Compound & Space group & Case & Method & Remark & Result & lab value \\
\hline
Be2Ge2PBiAs2 & C2 & - & PET-OMat-S (machine-learned potential) & - & shear modulus (Hill average) 43.46 GPa; Young's modulus (Hill average) 105.7 GPa; highest zone-centre vibration of the computed cell 562.2 cm⁻¹; energy of mixing from Be2Ge2PAs3 and Be2Ge2PBi3 in the C2 structure 22.10 meV/atom; Poisson's ratio (Hill average) 0.216; longitudinal speed of sound in a polycrystal 4.737 km/s & - \\
L12 TiPd₃ & - & +3% [111] uniaxial strain & HSE06 & - & lowest optical phonon at the zone centre (negative if imaginary) 93.33 cm⁻¹ & - \\
Rh₃Sn & Pm3̄m, No. 221 & - & MACE-MPA-0 (machine-learned potential) & - & shear modulus (Hill average) 78.27 GPa; Young's modulus (Hill average) 206.6 GPa; energy relative to the P63/mmc structure 1.24 meV/atom; Poisson's ratio (Hill average) 0.320; longitudinal speed of sound in a polycrystal 5.077 km/s; transverse speed of sound in a polycrystal 2.613 km/s & - \\
Pb3MoO6 & R-3 & on the lattice of Ca3MoO6 & r²SCAN & without LO-TO splitting & top optical phonon 778 cm-1 & - \\
Rb₂SiP₂ & Ibam, No. 72 & - & r2SCAN+D3(BJ) & - & energy of formation -0.61 eV/atom & - \\
BiSbSTeSe & Cm & - & SevenNet-0+D3(BJ) (machine-learned potential) & - & shear modulus (Hill average) 12.92 GPa; Young's modulus (Hill average) 34.75 GPa; highest zone-centre vibration of the computed cell 218.8 cm⁻¹; energy of mixing from BiSbSTe2 and BiSbSSe2 in the Cm structure -7.230 meV/atom; Poisson's ratio (Hill average) 0.344 & - \\
LaYCu₂ & Amm2, No. 38 & same cell size and shape as LaYPd₂ & HISS & - & density of states within about 0.2 eV of the Fermi level 0.675 states/eV per atom; mean Fermi velocity 3.418 10⁵ m/s & - \\
YCu₂Al & R3̄m, No. 166 & - & r²SCAN & - & resistivity times mean free path, ρλ (in the basal plane) 11.45 10⁻¹⁶ Ω m²; resistivity times mean free path, ρλ (along c) 23.44 10⁻¹⁶ Ω m² & - \\
V₂CSn & R3̄m, No. 166 & - & PBEsol & - & bulk modulus 141 GPa & - \\
MgZrN2 & R-3m & -1% biaxial strain in the (0001) plane & HSE06 & - & computed band gap 1.95 eV & - \\
Rh₂Sn₃Pb & Fmm2, No. 42 & - & PBEsol+DMFT & - & largest lasting moment of a d shell in the paramagnet 0.044 μB; largest instantaneous moment of a d shell 1.156 μB; mass enhancement of the quasiparticles 1.068 & - \\
SrCa3N2F2 & R-3m & - & PBEsol & - & bulk modulus 70 GPa & - \\
ZrCuSn & P6₃mc, No. 186 & +1.5% equibiaxial strain in (0001), other strain components zero & PET-OMAD-S (machine-learned potential) & without LO-TO splitting & top optical phonon 199 cm-1 & - \\
Ca₂MgAl₆C₆ & P3̄1m, No. 162 & - & PET-MAD-S 1.6 (machine-learned potential) & - & energy of formation -0.31 eV/atom & - \\
SrH₂PbO₂Cl₂ & Cm, No. 8 & - & LAK & doubtful: it includes the strain energy of another functional's geometry & energy of formation -1.92 eV/atom & - \\
SnBi2Se2Te2 & R3m & +0.8% biaxial strain in the (0001) plane & HSE06 & doubtful: the k-points may have missed a band edge, or a crossing of bands & computed smallest direct gap 0.198 eV & - \\
Al3BP3Sb & P3m1 & at 6 GPa & PET-OMat-S (machine-learned potential) & without LO-TO splitting & top optical phonon 565 cm-1 & - \\
SrLaAg₂Bi₂ & P3̄m1, No. 164 & - & r2SCAN+SOC & - & density of states within about 0.2 eV of the Fermi level 0.407 states/eV per atom & - \\
AlGaN2 & R3m & +0.8% biaxial strain in the (0001) plane & M06-HF & doubtful: the k-points may have missed a band edge, or a crossing of bands & computed band gap 10.19 eV & - \\
IrAg₂CuAl₄ & P3m1, No. 156 & - & vdW-DF-cx & - & density of states within about 0.2 eV of the Fermi level 0.234 states/eV per atom & - \\
cubic InN & - & -1.2% [111] uniaxial strain & PBEsol & - & volume 15.5 Å³/atom & unstrained InN (P63mc): volume = 15.39 Å³/atom (diffraction) \\
Nb3V3AlSn & R3 & - & r²SCAN & - & volume 16.3 Å³/atom & - \\
HfZrIr₂As₂ & P4̄m2, No. 115 & - & BEEF-vdW & - & volume 19.5 Å³/atom & - \\
SrSc₂O₄ & Ama2, No. 40 & - & r²SCAN & - & volume 17.0 Å³/atom & - \\
Cd3ZnTe3S & Pmm2 & - & PBEsol+D3 & - & computed smallest direct gap 0.551 eV & - \\
In₃AlGa₃SbAs₆ & Cm, No. 8 & - & HSE06 & - & energy of formation -0.38 eV/atom & - \\
LaY₃Sb₂Se₂ & Pm, No. 6 & - & PET-OMat-S (machine-learned potential) & - & energy of formation -1.51 eV/atom & - \\
Mg₃AlB₈ & P6/mmm, No. 191 & - & MACE-MPA-0 (machine-learned potential) & - & elastic constant C44 61.89 GPa; Poisson's ratio (Hill average) 0.254; longitudinal speed of sound in a polycrystal 10.80 km/s; transverse speed of sound in a polycrystal 6.204 km/s; elastic Debye temperature 982.6 K & - \\
KTlTeSe₄ & Cm, No. 8 & - & PBEsol & - & bulk modulus 25 GPa & - \\
Au2Sc2SeS3 & Cm & - & TASK & - & hole mass (harmonic mean over directions) 0.886 m_e & - \\
Mg₄Au₃Ga & P4/mmm, No. 123 & - & MS-B86bl & - & density of states within about 0.2 eV of the Fermi level 0.287 states/eV per atom & - \\
InAl₃As₄ & P4̄3m, No. 215 & - & MACE-MPA-0 (machine-learned potential) & - & volume 24.8 Å³/atom & - \\